r²SCAN+rVV10 gives P₂Ra₂S₆ in P31m a bulk modulus B of 26 GPa. DFT-r2SCAN predicts that Sr3Nb4O12 in Pmma has a bulk modulus B of 178 GPa. DFT-r2SCAN predicts that NdOsGeSi2 in I4mm has a bulk modulus B of 124 GPa. DFT-r2SCAN predicts that Ga₄NbO₈ in C2/m has a bulk modulus B of 165 GPa. DFT-r2SCAN gives As₃HSi₅ in P3̄m1 a bulk modulus B of 26 GPa. DFT-r2SCAN gives AsSiZr in P4/nmm a bulk modulus B of 126 GPa. r²SCAN+U predicts that pyrochlore O₇Ti₂Y₂ in Fd3̄m has a bulk modulus B of 203 GPa. In experiments on it, the bulk modulus is 204 GPa (high-pressure X-ray diffraction). DFT-r2SCAN gives Al₂LiRu in Fm3̄m a bulk modulus B of 133 GPa.